Computed values

[r²SCAN+rVV10] HfPt3Se6Te2 in P3m1 (remark: doubtful: it includes the strain energy of another functional's geometry): energy of formation = -0.70 eV per atom
[HISS] Ca2ZrSnO6 in Pmm2: computed band gap = 5.85 eV
[GGA-PBEsol] Cd2HgSe2Te in P3m1: energy of formation = -0.39 eV per atom
[r2SCAN meta-GGA] Mg4IrPtAl2 in P-6m2, +1% biaxial strain parallel to (0001): density of states within about 0.2 eV of the Fermi level = 0.459 states/eV per atom, mean in-plane stress, positive in tension = 2.271 GPa
[GGA-PBEsol] BaAl2B2O7 in Cmcm: volume = 11.8 Å³ per atom
[GGA-PBEsol] ZrMoSi2C4 in P3m1, ordered P3m1 structure with 20% unlike-atom pairs: energy relative to the P3m1 order with 40% unlike pairs = -92.43 meV/atom
[MS-B86bl] BaMoF6 in R-3: spin polarisation near the Fermi level = 100 %, largest spin moment on one atom = 1.741 μB
[GGA-PBEsol] chalcopyrite AgGaS2 in I-42d, +2% uniaxial strain parallel to [100]: energy relative to the unstrained cell = 1.027 meV/atom, uniaxial stress, positive in tension = 0.834 GPa
[r2SCAN meta-GGA] ZrGe5As8 in I-4: density of states within about 0.4 eV of the Fermi level = 0.295 states/eV per atom
[HSEsol] Co7SnAl4 in P-3m1: net moment = 0.89 μB per atom
[r²SCAN+rVV10] Ti2Se3 in R-3m, +2% uniaxial strain parallel to [11-20]: lattice constant c = 26.91 Å, density = 5.336 g/cm³, mean distance to the nearest neighbour = 2.555 Å, shortest distance from Ti to its first shell of neighbours = 2.545 Å, longest distance from Ti to its first shell of neighbours = 2.609 Å, mean transverse strain = -0.528 %
[PET-OMat-S (machine-learned potential)] ZnCN2 in P63/mmc: lowest optical phonon at the zone centre (negative if imaginary) = 47.22 cm⁻¹
[r2SCAN meta-GGA] MoIrAu in P21/m: computed band gap = 0.00 eV
[HSE06+BSE] Sr2ZnO2I2 in C2/m: refractive index at 589 nm with excitons = 2.248
[AM05] Cd2ZnSe2Te in I-4m2: lowest optical phonon at the zone centre (negative if imaginary) = 23.63 cm⁻¹
[DFT-LDA] W3NbSe8 in P-6m2: density of states within about 0.4 eV of the Fermi level = 0.230 states/eV per atom
[r²SCAN+D3(BJ)] C12H12CrO6 in R3, under 1 GPa: lattice constant a = 12.09 Å, lattice constant c = 6.654 Å, density = 1.799 g/cm³, mean distance to the nearest neighbour = 1.136 Å, shortest distance from H to its first shell of neighbours = 0.987 Å, longest distance from H to its first shell of neighbours = 1.092 Å [expt.: C12H12CrO6 (R3) at ambient pressure: a = 12.698, c = 6.858 Å (293 K, diffraction)]
[r2SCAN meta-GGA] Sc4PtNi2Al in R-3m: volume = 17.2 Å³ per atom
[vdW-DF-cx] Sr4PBiO in I4mm: mean electron mass = 0.22 electron masses
[MACE-MPA-0 (machine-learned potential)] corundum-type V2O3, biaxially strained by +1% in the (11-20) plane, cell otherwise fixed: energy relative to the unstrained cell = 2.625 meV/atom, mean in-plane stress, positive in tension = 3.866 GPa
[GGA-PBEsol] Sc8TiP6 in R-3, under 1.5 GPa: volume = 19.0 Å³ per atom
[N12] FePt2Cd in P4/mmm: energy of formation = -0.24 eV per atom
[r2SCAN meta-GGA] Be3CdS4 in P-43m: computed smallest direct gap = 3.666 eV
[GGA-PBEsol] MgMo5Se8 in F-43m: energy of formation = -0.29 eV per atom